DFT results

crystal	symmetry	system	method	remark	result	observed
Na2CuF4	P21/c	+3% uniaxial strain along [010]	GGA-PBE	-	max. atomic spin moment m_s 0.711 μ_B; elastic strain energy 1.276 meV per atom; σ_uniaxial (tensile > 0) 1.258 GPa	-
Mg2Mn2Ta2O9	P-3c1	-	PBE+U	-	max. atomic spin moment m_s 4.610 μ_B	-
NbV4Pd4P4	I4/m	-	GGA-PBE	-	max. atomic spin moment m_s 0.000 μ_B	-
Li4Ti3Cr5O16	Cm	-	PBE+U	-	max. atomic spin moment m_s 2.970 μ_B	-
La2RuScO6	P4/mmm	at 3 GPa	LAK	doubtful	max. atomic spin moment m_s 0.771 μ_B	-
double perovskite Ba2NiWO6	-	-	GGA-PBE	-	max. atomic spin moment m_s 1.603 μ_B	ordered moment 2.3 μB (perovskite, for Ni, neutron diffraction)
Ni2AlO4	Fd-3m	-	PBE+U	-	max. atomic spin moment m_s 1.640 μ_B	-
NaFeO2	C2/m	-	GGA-PBE	-	max. atomic spin moment m_s 3.535 μ_B	NaFeO2 (β, Pna21): ordered moment 4.2 μB (for Fe, 290 K)
Sr4Mn2Fe7O17	P1	-	PBE+U	-	max. atomic spin moment m_s 4.460 μ_B	-
Cr4Zr4Si7	I4/mmm	-	GGA-PBE	-	max. atomic spin moment m_s 0.000 μ_B	-
NaMnO2	P-1	-0.5% uniaxial strain along [001]	r²SCAN	-	max. atomic spin moment m_s 3.216 μ_B	unstrained NaMnO2 (P-1): ordered moment 2.92 μB (for Mn, neutron powder diffraction)
VNiGe	Pnma	-	GGA-PBE	-	max. atomic spin moment m_s 0.000 μ_B	-
Cs2MnF6	Fm-3m	-	HSE	-	max. atomic spin moment m_s 2.892 μ_B	-
Hf2MoTiO8	Pm	-	HSE	not the ground state	max. atomic spin moment m_s 1.092 μ_B	-
Ruddlesden-Popper Sr3Fe2O6	-	ε_biax = +2.4% in the (110) plane	GGA-PBE	-	max. atomic spin moment m_s 3.509 μ_B; elastic strain energy 10.48 meV per atom; average in-plane stress (tensile positive) 5.028 GPa	-
MnBi2Te4	-	sheet	r²SCAN	-	max. atomic spin moment m_s 4.397 μ_B	-
CsVMo2O8	P-3m1	at 8 GPa	GGA-PBEsol	-	max. atomic spin moment m_s 1.448 μ_B	-
CuZn2O3	Cm	-	r2SCAN+rVV10	-	max. atomic spin moment m_s 0.622 μ_B	-
NiO8Cl2	-	freestanding sheet	GGA-PBEsol	-	max. atomic spin moment m_s 1.578 μ_B	-
LiHoSe2	R-3m	-	PW91	-	max. atomic spin moment m_s 3.730 μ_B	-
LiGd2Ge2Si	Pnnm	-	PBE+U	-	max. atomic spin moment m_s 6.980 μ_B	-
V2Ag5O6	P-31m	-	PBE+U	-	max. atomic spin moment m_s 1.060 μ_B	-
Mg2LaNi9	R-3m	-	GGA-PBE	-	max. atomic spin moment m_s 0.300 μ_B	-
Hf4Mn7Si6	Im-3m	-	GGA-PBE	-	max. atomic spin moment m_s 2.090 μ_B	-
rutile CoF2	-	-	RPBE	not the ground state	max. atomic spin moment m_s 2.732 μ_B	ordered moment 2.57 μB (rutile, powder, for Co, neutron diffraction)
Fe2B2O5	P-1	-	PBE+U	-	max. atomic spin moment m_s 3.760 μ_B	-
V4Sb2O9	Pbam	-	PBE+U	-	max. atomic spin moment m_s 1.910 μ_B	-
RbNiAsO4	R-3	-	r²SCAN	-	max. atomic spin moment m_s 1.690 μ_B	-
Bi3CoO6	P1	-	r²SCAN	-	max. atomic spin moment m_s 2.720 μ_B	-
W2TiVO8	Immm	ε_biax = -1.2% in the (001) plane	HSE	not the ground state	max. atomic spin moment m_s 1.486 μ_B	-
MgMnOSe	Pm	-	GGA-PBE	-	max. atomic spin moment m_s 4.096 μ_B	-
CrN	I4/mmm	ε_biax = -1.2% in the (100) plane	GGA-PBEsol	-	max. atomic spin moment m_s 2.075 μ_B; elastic strain energy 4.372 meV per atom; average in-plane stress (tensile positive) -6.631 GPa	unstrained CrN (orthorhombic antiferromagnetic, Pnma): ordered moment 2.36 μB (for Cr, neutron diffraction)